DFT results

Task: estimate the rMS-RPBEl result for distrontium cuprate in Immm (+2% (010) biaxial strain).
Answer: volume per atom 16 Å³ per atom
When unstrained Sr2CuO3 (Immm) is measured, the volume is 14.54 Å³/atom (diffraction).

Task: estimate the DFT-LDA result for rubidium calcium bromide in Pm-3m.
Answer: volume per atom 34 Å³ per atom

Task: estimate the GFN1-xTB (tight binding) result for TaNbPt2S6Se2 in Cm.
Answer: volume per atom 17 Å³ per atom

Q: What does MS0 give for Pb2HfTiO6 in Imm2 (pressure: 8 GPa)?
A: The volume per atom is 13 Å³ per atom.

Task: estimate the HSE06 hybrid DFT result for NbPt2 in Cmcm.
Answer: volume per atom 16 Å³ per atom
As measured, NbPt2 (Immm) has a volume of 15.60 Å³/atom (diffraction).

Q: What does DFT (PBEsol) give for LaHS2 in P2_1/m (-1% uniaxial deformation along [100])?
A: The volume per atom is 21 Å³ per atom.

Q: What does DFT (PBEsol) give for YRh in P2_1/m?
A: The volume per atom is 20 Å³ per atom.
When YRh (Pm-3m) is measured, the volume is 19.77 Å³/atom (diffraction).

Q: What does r2SCAN meta-GGA give for V3Cr in P4/mmm?
A: The volume per atom is 13 Å³ per atom.

Task: estimate the SCAN+rVV10 result for LiLuS2 in I41/amd.
Answer: volume per atom 19 Å³ per atom

Q: What does SevenNet-l3i5 (machine-learned potential) give for PtAgCu in P3m1?
A: The volume per atom is 15 Å³ per atom.

Q: What does PET-MAD-S 1.6 (machine-learned potential) give for LuScZnIn in I4/mmm (-1.5% (110) biaxial strain)?
A: The volume per atom is 21 Å³ per atom.

Task: estimate the optB86b-vdW result for In5As4Sb in R3m.
Answer: volume per atom 30 Å³ per atom